First-principles data

In the lab, Zn2Mo3O8 (P63mc) shows a = 5.776 Å (synchrotron powder diffraction). We ran vdW-DF2 on Zn₂Mo₃O₈ [P6₃mc] and found that its lattice parameter a is 5.933 angstrom and its lattice parameter c is 10.172 angstrom.